Computed values

optB88-vdW gives SnCd₅S₅Te in P3m1, No. 156 an atomic volume of 23.6 Å³/atom.
HISS+SOC predicts that In3AlP3As in Amm2 has an atomic volume of 24.5 Å³/atom.
DFT-PBEsol predicts that Rb2Zn2OSe2 in C2/m has an atomic volume of 23.4 Å³/atom.
DFT-PBEsol gives RuTi₄ in I4/m, No. 87 an atomic volume of 15.5 Å³/atom.
PET-OMat-S (machine-learned potential) predicts that Na₆K₃As₂P in Immm, No. 71 ((010) plane strained biaxially by -1.5%) has an atomic volume of 24.8 Å³/atom.
DFT (LDA) predicts that CsRbNa2Se2 in P4mm has an atomic volume of 29.8 Å³/atom.
r²SCAN+D3(BJ) predicts that InAl₃GaBAs₆ in Cm, No. 8 has an atomic volume of 21.8 Å³/atom.
DFT-r2SCAN predicts that GdBa₂SbO₆ in Fm-3m, No. 225 has an atomic volume of 15.3 Å³/atom.
PET-MAD-S 1.6 (machine-learned potential) gives Ga₂Fr₂As₂O in C2/m, No. 12 an atomic volume of 28.1 Å³/atom.
DFT-r2SCAN gives ordered Cs₀.₅Rb₀.₅HS in Pm, No. 6 an atomic volume of 29.1 Å³/atom.
PET-OMat-S (machine-learned potential) predicts that GaTlLi₂Te₄ in I-4, No. 82 (uniaxially strained by +1% along [001]) has an atomic volume of 33.2 Å³/atom.
DFT-PBEsol gives ordered Mg₀.₅Cd₀.₂₅Zn₀.₂₅O in R-3m, No. 166 (uniaxially strained by +3% along [0001]) an atomic volume of 10.5 Å³/atom.
DFT-PBEsol predicts that Mo₂TaZr in Fm-3m, No. 225 has an atomic volume of 17.1 Å³/atom.
MACE-MPA-0 (machine-learned potential) predicts that B2NP in Pmn21 has an atomic volume of 9.0 Å³/atom.
In experiments on unstrained C (Fd-3m), the volume is 5.67 Å³/atom (303 K, diffraction). DFT-PBEsol gives C in Fd-3m, No. 227 ((110) plane strained biaxially by +2.4%) an atomic volume of 5.9 Å³/atom.
HISS gives HfTi3CN in Amm2 an atomic volume of 13.2 Å³/atom.
DFT-PBEsol predicts that PtLi₂O₃ in C2/m, No. 12 (P = 5 GPa) has an atomic volume of 8.9 Å³/atom.
WC predicts that SrS₃ in P-42₁m, No. 113 has an atomic volume of 21.3 Å³/atom.
DFT-r2SCAN predicts that NiRh₃La₂ in R-3m, No. 166 has an atomic volume of 18.0 Å³/atom.
PET-MAD-S 1.6 (machine-learned potential) predicts that AgSr₂As in Fm-3m, No. 225 has an atomic volume of 28.2 Å³/atom.
When unstrained PtGe (Pnma) is measured, the volume is 16.14 Å³/atom (diffraction). DFT-r2SCAN gives MnP-type PtGe ((001) plane strained biaxially by +3%) an atomic volume of 16.9 Å³/atom.
AM05 gives ordered Hf₀.₅Ti₀.₅NiSi₄ in P2/m, No. 10 an atomic volume of 14.8 Å³/atom.
When BaSi (Cmcm) is measured, the volume is 30.97 Å³/atom (diffraction). optB88-vdW predicts that BaSi in Cmcm has an atomic volume of 31.6 Å³/atom.
HISS predicts that Co₂Ru₃Mo in P-6m2, No. 187 (remark: doubtful) has an atomic volume of 13.8 Å³/atom.
In experiments on Ag2O (Pn-3m), the volume is 17.50 Å³/atom (diffraction). HISS gives Ag₂O in P4₂/mnm, No. 136 an atomic volume of 16.0 Å³/atom.
GFN1-xTB (tight binding) predicts that Al4NP2As in Pmm2 has an atomic volume of 18.9 Å³/atom.
When AuAg3S2 (P4132) is measured, the volume is 19.13 Å³/atom (diffraction). PET-OMAD-S+D3(BJ) (machine-learned potential) gives AuAg₃S₂ in R32, No. 155 an atomic volume of 21.8 Å³/atom.
DFT-r2SCAN predicts that Hg2MoWO8 in C2 has an atomic volume of 13.7 Å³/atom.
WC gives LaLiNaCsI₆ in R3, No. 146 an atomic volume of 41.6 Å³/atom.
DFT-r2SCAN gives CdRb₂F₂Cl₂ in I4/mmm, No. 139 (P = 4.5 GPa) an atomic volume of 21.3 Å³/atom.
Experiment gives PtGe2 (Pnnm) a volume of 17.39 Å³/atom (diffraction). DFT-HSE06 gives PtGe₂ in Pnnm, No. 58 an atomic volume of 17.5 Å³/atom.
PET-OMAD-S+D3(BJ) (machine-learned potential) gives K3TeF in Pm-3m an atomic volume of 26.6 Å³/atom.